{"compound": "HgCdZnTe₃", "space_group": "#156", "method": "SevenNet-0+D3(BJ) (machine-learned potential)", "modulus of rigidity (Hill average) [GPa]": 8.74, "Young's modulus E in the Hill approximation [GPa]": 24.52, "elastic stiffness constant C11 [GPa]": 54.04, "elastic stiffness constant C12 [GPa]": 35.46, "elastic stiffness constant C13 [GPa]": 34.14, "elastic stiffness constant C33 [GPa]": 65.28}
{"compound": "Sr2Co5Cd5", "space_group": "P-6m2", "system": "on the lattice of Sr2Pt5Cd5", "method": "PBE", "spin polarisation near the Fermi level [%]": -53.24, "largest local spin magnetic moment μ_spin [Bohr magnetons]": 1.802}
{"compound": "MnP-type NiSi", "system": "+1% [010] uniaxial strain", "method": "PET-MAD-S 1.6 (machine-learned potential)", "atomic volume [Å³/atom]": 11.9, "measured": "unstrained NiSi (Pnma): volume = 12.10 Å³/atom (diffraction)"}
{"compound": "HfNbZr₂O₈", "space_group": "#121", "method": "PBEsol", "atomic volume [Å³/atom]": 10.9}
{"compound": "RbBiO3", "space_group": "Pm-3m", "method": "PW91", "remark": "without LO-TO splitting", "highest Γ-point phonon frequency [cm^-1]": 461}
{"compound": "sigma-Ni₂P₂O₇", "system": "-2% equibiaxial strain in (001)", "method": "HSEsol", "remark": "not the ground state", "computed band-gap energy [eV]": 4.91}
{"compound": "SiO₂", "space_group": "#20", "system": "ε = +3% along [001], all other strain components zero", "method": "HSE06@PBE", "computed band-gap energy [eV]": 7.38, "measured": "unstrained SiO2 (quartz, P3121): band gap = 9.0 eV (approximate)"}
{"compound": "Pb₂HfTiO₆", "space_group": "#225", "system": "+2% equibiaxial strain in (001)", "method": "r2SCAN", "computed minimum direct energy gap [eV]": 2.773}